| compound | space group | system | observed | method | volume per atom [A^3/atom] |
|---|---|---|---|---|---|
| Co2PbGe2 | P-3m1, no. 164 | - | - | DFT-PBEsol | 15.9 |
| ordered Ba0.5Sr0.5As | P-6m2, no. 187 | - | - | SevenNet-0 (machine-learned potential) | 34.0 |
| tungsten digermanide | I4/mmm, no. 139 | +1% uniaxial deformation along [110] | - | DFT-r2SCAN | 15.2 |
| LaAu4Ag2 | I4/mmm, no. 139 | - | - | DFT-HSE06 | 20.4 |
| NaGaSiO4 | I-4, no. 82 | - | - | MS0 | 13.4 |
| Sr2Ir2ZnCd3 | Pm | - | - | MACE-MPA-0 (machine-learned potential) | 25.2 |
| La3CoAl3Si2 | P-62m, no. 189 | - | - | LAK | 22.2 |
| Ca2AlN4 | I4/mmm | - | - | SevenNet-0 (machine-learned potential) | 12.9 |
| Cu2HfP2 | P-3m1, no. 164 | pressure: 4 GPa | - | HSE12s | 15.1 |
| CuAsSe | P-3m1 | - | CuAsSe (Pbcn): volume 21.29 Å³/atom (diffraction) | PET-MAD-S 1.6 (machine-learned potential) | 21.7 |
| NiTiAl2 | P3m1, no. 156 | - | - | DFT-PBEsol | 14.4 |
| Mg3Cd3Se5Te | P3m1 | -2.4% uniaxial strain along [0001] | - | DFT-HSE06 | 28.4 |
| SrAl2C2 | P-3m1, no. 164 | (0001)-plane biaxial strain: +1.6% | - | WC | 14.5 |
| Mg3Sc4Ir | P4/mmm, no. 123 | - | - | DFT-PBEsol | 21.1 |
| CsAuH3 | I4/mmm | - | - | DFT-r2SCAN | 18.8 |
| ReMoS3Te | P3m1, no. 156 | - | - | HSE06+D3(BJ) | 17.7 |